Simulation summary

Experimentally, Ta2O5 (Amm2) has a band gap of 4.0 eV (powder, diffuse reflectance). We ran HSE06@PBE on orthorhombic Ta2O5 in Pmm2, orthorhombic and found that its calculated smallest direct gap is 4.454 eV. We ran DFT-PBEsol on monoclinic PtSTe in Cm, monoclinic (+3% uniaxial strain along [010]) and found that its volume is 21.6 Å³/atom. When a sheet of BiSbTe3 is calculated with WC (remark: without LO-TO splitting), the highest zone-center phonon is 175 cm-1. In the lab, AlP (cubic, F-43m) shows a density of 2.4 g/cm³ (300 K). When NiAs-type AlP in P63/mmc is calculated with DFT-PBEsol, the density is 3.021 g/cm³, the mean distance to the nearest neighbour is 2.516 Å, the lattice constant a is 3.572 Å, the lattice constant c is 5.764 Å and the shortest distance from Al to another atom is 2.516 Å. When trigonal Ga3B3N5As in P3m1, trigonal (at 1 GPa) is calculated with rev-vdW-DF2, the calculated band gap is 0.00 eV. When tetragonal YAg2 in I4/mmm, tetragonal is calculated with MACE-MPA-0 (machine-learned potential), the volume is 21.8 Å³/atom. We ran PET-OMat-S (machine-learned potential) on hexagonal Ni6MoSi6 in P6/mmm, hexagonal and found that its shear modulus (Hill average) is 103.0 GPa, its Young's modulus (Hill average) is 262.5 GPa, its elastic constant C11 is 296.1 GPa, its elastic constant C12 is 131.1 GPa, its elastic constant C13 is 115.2 GPa and its elastic constant C33 is 450.7 GPa. We ran DFT-PBE on rhombohedral ScGa2AlO6 in R3, rhombohedral and found that its electron effective mass is 0.37 m_e. When Sr2AlFeO6 in P4/mmm is calculated with PET-OMat-S (machine-learned potential), the bulk modulus is 125 GPa. We ran DFT-PBE on alpha-Zr in P6_3/mmc, hexagonal (remark: without LO-TO splitting) and found that its highest zone-center phonon is 149 cm-1. In experiments on ZnS (phase not stated), the electron mass is 0.28 m_e (at Γ). We ran DFT-PBEsol on hexagonal ZnS in P6_3mc, hexagonal and found that its electron effective mass is 0.17 m_e. When orthorhombic InGaN2 in Pmc2_1, orthorhombic is calculated with DFT-PBEsol, the electron effective mass is 0.07 m_e. As measured, unstrained BaSiN2 (Cmce) has a band gap of 4.1 eV (powder, diffuse reflectance). We ran DFT-HSE06 on BaSiN2 in P3m1 (on the lattice of PbSiN2) and found that its calculated smallest direct gap is 1.549 eV. When orthorhombic PtPdSi2 in Pmc2_1, orthorhombic (+3% biaxial strain in the (001) plane, other dimensions held) is calculated with DFT-PBEsol, the density of states within about 0.2 eV of the Fermi level is 0.268 states/eV per atom and the mean in-plane stress, positive in tension is 10.39 GPa. In the lab, unstrained Si3N4 (P63/m) shows an electronic permittivity of 4. When beta-Si3N4 in P63/m (+0.75% biaxial strain in the (0001) plane) is calculated with DFT-PBE, the lowest optical phonon at the zone centre (negative if imaginary) is 180.9 cm⁻¹ and the mean electronic relative permittivity is 4.300. We ran rev-vdW-DF2 on Mo3VS7Se in P3m1 and found that its volume is 18.0 Å³/atom. We ran PET-OMat-S (machine-learned potential) on CoPd2Au2Cu in Pm and found that its volume is 15.1 Å³/atom. We ran DFT-PBEsol on monoclinic CdMnSeTe in Cm, monoclinic and found that its formation energy is -0.24 eV/atom. As measured, Ni3TeO6 (R3) has a band gap of 2.6 eV (single crystal, optical transmittance). When Ni3TeO6 in R3 is calculated with DFT-PBEsol, the calculated band gap is 0.22 eV. We ran DFT-PBEsol on rhombohedral NaTaO3 in R3c, rhombohedral and found that its bulk modulus is 137 GPa. When trigonal LaYV2O6 in P-3m1, trigonal (no spin) is calculated with DFT-PBE (remark: doubtful: it includes the strain energy of another functional's geometry), the energy relative to the ferromagnetic start is 407.3 meV per V atom. We ran DFT-PBEsol on orthorhombic Sn8STe7 in Pmmm, orthorhombic (-3% biaxial strain in the (100) plane, other dimensions held) and found that its energy relative to the unstrained cell is 22.48 meV/atom and its mean in-plane stress, positive in tension is -4.120 GPa. In the lab, MgSiO3 (Pnma) shows a volume of 8.13 Å³/atom (diffraction). When bridgmanite (MgSiO3) is calculated with MACE-MPA-0+D3(BJ) (machine-learned potential), the volume is 8.3 Å³/atom. We ran revPBE on rhombohedral Nb2CSi in R-3m, rhombohedral (at 15 GPa) and found that its density of states within about 0.2 eV of the Fermi level is 0.640 states/eV per atom and its mean Fermi velocity is 4.733 10⁵ m/s. We ran DFT-PBEsol on monoclinic PdNi3Ge2Si2 in Pm, monoclinic (at 7.5 GPa) and found that its density of states within about 0.2 eV of the Fermi level is 0.274 states/eV per atom. When rhombohedral CsRbH2 in R-3m, rhombohedral is calculated with PBE+SOC (remark: doubtful: it includes the strain energy of another functional's geometry), the formation energy is -0.32 eV/atom. As measured, GeO2 (P3121) has a band gap of 6.6 eV (hexagonal, quartz type). We ran B3LYP on alpha-quartz GeO2 in P3_121, trigonal and found that its calculated smallest direct gap is 5.648 eV. We ran DFT-PBEsol on trigonal GeSi2 in P-3m1, trigonal (+1.2% uniaxial strain along [1-100]) and found that its hole mass (harmonic mean over directions) is 0.165 m_e, its energy relative to the unstrained cell is 1.356 meV/atom and its uniaxial stress, positive in tension is 1.783 GPa. We ran PBE+D3 on a sheet of Ga2SeS (remark: without LO-TO splitting) and found that its highest zone-center phonon is 339 cm-1. When NbWSe2Te2 in P3m1 is calculated with PBE+D3(BJ), the volume is 22.5 Å³/atom. Experimentally, unstrained ZnO (wurtzite, P63mc) has a band gap of 3.37 eV (bulk). When ZnO (+3% biaxial strain in the (11-20) plane) is calculated with DFT-PBEsol, the calculated smallest direct gap is 0.472 eV. We ran DFT-PBE on SrCuP in P63/mmc and found that its volume is 21.2 Å³/atom.